Computed values

Q: What does vdW-DF2 give for La3LuSe6 [Pnnm]?
A: The lattice constant a is 15.183 Å, the lattice constant b is 18.314 Å and the lattice constant c is 4.293 Å.
Experiment gives La3LuSe6 (Pnnm) a = 14.62, b = 17.574, c = 4.154 Å (193 K, diffraction, on the paper's own axes).

Task: estimate the DFT (PBEsol) result for Ba2In2Se5 [Pbca, #61].
Answer: lattice constant a 12.217 Å, lattice constant b 13.531 Å and lattice constant c 13.102 Å
Experiment gives it a = 12.225, b = 13.657, c = 13.182 Å (diffraction, on the paper's own axes).

Q: What does OFR2 give for full-Heusler Mn2VAl?
A: The lattice constant a is 5.788 Å.
When it is measured, a = 5.897 Å (L2_1 Heusler, polycrystal, 298 K, annealed, X-ray diffraction).

Q: What does DFT (PBE) give for Fe2MnGa [Fm-3m, #225]?
A: The lattice constant a is 5.695 Å.

Task: estimate the r2SCAN meta-GGA result for Rb2CO3 [P21/c, #14].
Answer: lattice constant a 5.866 Å, lattice constant b 10.044 Å, lattice constant c 7.399 Å and cell angle β 98.32 degrees

Task: estimate the r2SCAN+U result for rutile NiF2.
Answer: lattice constant a 4.663 Å and lattice constant c 3.072 Å
Experiment gives it a = 4.65, c = 3.083 Å (rutile).

Task: estimate the B3LYP result for 3C-SiC [F-43m, #216].
Answer: lattice constant a 4.375 Å
In the lab, it shows a = 4.35 Å (fcc).

Task: estimate the OFR2 result for HfAu2 [I4/mmm, #139].
Answer: lattice constant a 3.532 Å and lattice constant c 8.655 Å
Experimentally, HfAu2 (I4/mmm) has a = 3.52 Å (MoSi2 type).